First-principles data

## CdB2Te4 [I-4]
HSEsol results
heat of formation: 0.1 eV per atom

## Cs4CaCr3Br12 [Im-3]
r2SCAN results
net magnetic moment μ: 0.6 Bohr magnetons per atom

## chalcopyrite CuInSe2
r2SCAN results
V/N: 25 Å³ per atom
lab value: volume 24.29 Å³/atom (diffraction)

## Sr2CeZrO6 [P21/c], temperature: 2400
PET-OMat, by heating in classical dynamics results
first structural phase transition temperature (change in average-structure symmetry, MD with a universal MLIP): 1125 K

## MgMoTeO6 [P21212]
r2SCAN+rVV10 results
net magnetic moment μ: 0.0 Bohr magnetons per atom

## Bi2CdSe4 [R-3m]
r2SCAN+rVV10 results
density ρ: 7.38 g/cm³
energy relative to competing phases: 6 meV/atom
cohesive energy: 2.98 eV per atom

## Heusler YPd2Bi
r2SCAN results
density ρ: 10.36 g/cm³
cohesive energy: 4.41 eV per atom
DOS at the Fermi level: 0.27 per eV per atom

## K2HfO3 [Immm]
r2SCAN results
theoretical Eg (direct): 3.37 eV

## RuCdSn4 [I4/mcm]
HSE06 results
theoretical E_gap: 0.0 eV

## zinc-blende TlP
r2SCAN results
net magnetic moment μ: 0.0 Bohr magnetons per atom

## BaLu2ZnO5 [Immm]
r2SCANh results
theoretical Eg (direct): 4.26 eV
density ρ: 8.76 g/cm³

## LiAg3Te2 [P-1]
r2SCAN+rVV10 results
density ρ: 7.27 g/cm³
energy relative to competing phases: 22 meV/atom
cohesive energy: 3.02 eV per atom